Within r2SCAN meta-GGA, tetragonal Ga2O4ScSe2Y (No. 107) is found to have a mean electronic relative permittivity of 5.282 and a long-wavelength refractive index (mean over directions) of 2.298.
15R-SiC (R3m) (at 10 GPa) was studied in r²SCAN+D3(BJ)-ATM, where its mean electronic relative permittivity equals 6.517, its long-wavelength refractive index (mean over directions) equals 2.553 and its birefringence (extraordinary less ordinary index) equals 0.044. As measured, SiC (15-layer polytype, R3m) has a size of the birefringence of 0.0474 (doped, at 584 nm, interference fringes in a prism). As measured, SiC (15R, R3m) at ambient pressure has an electronic permittivity of 6.52 (in the basal plane, 300 K) and a refractive index of 2.69 (at 589.5 nm, along c, 300 K).
Within r²SCAN+D4, monoclinic AgB2CuS2Se2 (No. 5) is found to have a mean electronic relative permittivity of 8.086 and a long-wavelength refractive index (mean over directions) of 2.844.
trigonal Br6CsHgSc (No. 149) (at p = 1 GPa) was studied in DFT (PBEsol), where its mean electronic relative permittivity equals 3.856, its long-wavelength refractive index (mean over directions) equals 1.964 and its birefringence (extraordinary less ordinary index) equals -0.230.